Simulation summary

Sr2HfZrO6 (P4/m), on the lattice of Sr2HfTiO6 | B3LYP | calculated energy band gap 5.53 eV
wurtzite gallium(III) nitride, uniaxial strain ∥ [0001]: +1% | PBEsol | cell length a 3.176 Å | lattice parameter c 5.235 Å | ρ_calc 6.082 g cm⁻³ | nearest-neighbor distance averaged over all atoms 1.947 Å | shortest Ga nearest-neighbour distance 1.947 Å | distance from Ga to its farthest first-shell neighbor 1.962 Å [expt.: unstrained GaN (P63mc): density = 6.076 g/cm³ (single crystal, 296 K, Archimedes); unstrained GaN (hexagonal, P63mc): a = 3.19, c = 5.18 Å]
Br2 Hf1 N2 Zr1, nanosheet, in-plane uniaxial ε = +6%, ⊥ shortest lattice translation | PBE (remark: doubtful) | EA 4.42 eV
Ga2 La1 Pt3 (P6/mmm, no. 191), biaxial ε∥ = +3%, (0001) plane | r2SCAN+rVV10 | density of states N(E) averaged over approximately EF ± 0.2 eV 0.387 states/eV per atom | total energy per atom referenced to zero strain 26.31 meV atom⁻¹ | mean biaxial stress (tension positive) 7.444 GPa
Al1 Ba2 Nb1 O6 (P4/mmm, no. 123) | PBEsol | E_form -3.00 eV/atom
yttrium platinum antimonide (F-43m, no. 216) | LDA (remark: doubtful: the gap is so narrow that the bands may be inverted) | CBM effective mass 0.03 m0
Ca1 Li1 P1 (P-62m, no. 189), biaxial ε∥ = -1%, (0001) plane | PBEsol | cell length a 6.840 Å | lattice parameter c 4.127 Å | ρ_calc 2.323 g cm⁻³ | nearest-neighbor distance averaged over all atoms 2.724 Å | shortest Li nearest-neighbour distance 2.622 Å | distance from Li to its farthest first-shell neighbor 3.251 Å
Mo2Ni3P (P63/mmc) | WC | calculated energy band gap 0.00 eV
AlB2-type yttrium diboride, biaxial ε∥ = +2.4%, (0001) plane | PBE | density of states N(E) averaged over approximately EF ± 0.2 eV 0.309 states/eV per atom | mean carrier speed at the Fermi energy 6.049 10⁵ m/s | total energy per atom referenced to zero strain 15.63 meV atom⁻¹ | mean biaxial stress (tension positive) 8.715 GPa
Y2InN3 (P-3m1), at 10 GPa | r2SCAN | calculated minimum direct band gap 2.315 eV
ordered Si0.5Ge0.5 (P6_3/mmc, no. 194) | RPBE (remark: doubtful: it includes the strain energy of another functional's geometry) | E_form 0.38 eV/atom
C1 Hf1 N5 V5 (P3m1, no. 156), biaxial ε∥ = -2.4%, (0001) plane | MACE-MPA-0 (machine-learned potential) | atomic volume 9.3 Å3/atom
ordered GaAs0.5Sb0.5 (Pmn2_1, no. 31) | PET-OMat-S (machine-learned potential) | E_form -0.22 eV/atom
Co2 In1 Ni1 (I4/mmm, no. 139) | revPBE | calculated energy band gap 0.00 eV
Cd1 S2 Sn1, nanosheet | r2SCAN | directionally averaged hole effective mass (harmonic mean) 0.613 m0
Cd1 O3 S1 Zn3 (Pm, no. 6), biaxial ε∥ = +1.5%, (001) plane | PBEsol | total energy per atom referenced to zero strain 2.331 meV atom⁻¹ | mean biaxial stress (tension positive) 1.649 GPa
tantalum diselenide, nanosheet, under an in-plane biaxial strain of -2% | PBEsol | nearest-neighbor distance averaged over all atoms 2.572 Å | thickness d from the bottommost to the topmost atom 3.388 Å | shortest Se nearest-neighbour distance 2.572 Å | distance from Se to its farthest first-shell neighbor 2.572 Å
Nb3Mo3Al2 (R32), -1% biaxial strain in the (0001) plane | PBE | density of states N(E) averaged over approximately EF ± 0.2 eV 0.951 states/eV per atom | total energy per atom referenced to zero strain 3.047 meV atom⁻¹ | mean biaxial stress (tension positive) -2.936 GPa
Dy1 Nb1 S4 (I-4m2, no. 119), at 3 GPa | LDA (remark: doubtful) | density of states N(E) averaged over approximately EF ± 0.2 eV 1.999 states/eV per atom
Ge1 S3 Se1 Sn1 (P1, no. 1), (001) in-plane biaxial strain of +3%, no out-of-plane cell relaxation | optB86b-vdW (remark: doubtful) | directionally averaged hole effective mass (harmonic mean) 1.237 m0
Pt1 Si1 Ti1 (F-43m, no. 216), at 16 GPa | PBE | cell length a 5.745 Å | ρ_calc 9.495 g cm⁻³ | nearest-neighbor distance averaged over all atoms 2.488 Å | mean Ti-site bond distance (CN = 4) 2.488 Å
Ca2 H1 Sb1 (P-6m2, no. 187), at 6 GPa | r2SCAN | atomic volume 29.4 Å3/atom
Au1 In1 (P4/mmm, no. 123), Cmmm symmetry prior to relaxation | PBE | E_form -0.12 eV/atom [expt.: Au1 In1 (phase not stated): formation enthalpy = -10.8 kcal/mol (298.15 K)]
In1 Mg1 (P-6m2, no. 187) | CHGNet 0.3.0 (machine-learned potential) | atomic volume 24.0 Å3/atom [expt.: In1 Mg1 (P4/mmm): volume = 23.03 Å³/atom (diffraction)]
As2 Au2 Sr1 (P4/nmm, no. 129) | SCAN (remark: doubtful: it includes the strain energy of another functional's geometry) | E_form -0.66 eV/atom
Cu2 Gd1 P2 (P4/nmm, no. 129) | PBE+U | cell length a 4.141 Å | lattice parameter c 9.385 Å
alpha-elemental mercury | PBEsol | ρ_calc 14.08 g cm⁻³ | nearest-neighbor distance averaged over all atoms 3.201 Å | cell length a 3.201 Å | lattice parameter c 7.996 Å | mean Hg-site bond distance (CN = 12) 3.222 Å [expt.: density = 14.19 g/cm³ (solid), a = 3.464, c = 6.677 Å (A10, rhombohedral, hexagonal axes)]
Au4 Ge4 La1 Li1 (P4mm, no. 99) | PBEsol | E_form -0.39 eV/atom
Ge1 O8 Si1 Sn2 (Cmm2, no. 35) | PBEsol | B0 218 GPa
Ag1 Ni1 (P-6m2, no. 187) | PET-OMat-S (machine-learned potential) | G_VRH 50.72 GPa | Young's modulus (Voigt–Reuss–Hill average) 134.6 GPa | elastic stiffness c11 212.6 GPa | elastic stiffness c12 105.3 GPa | elastic stiffness c13 76.05 GPa | elastic stiffness c33 225.9 GPa
InAlPAs (Pmm2), +1% uniaxial strain along [001] | PBE | calculated minimum direct band gap 1.049 eV
Ir1 Mn6 Ni1 (P-6m2, no. 187) | PBE | atomic volume 11.3 Å3/atom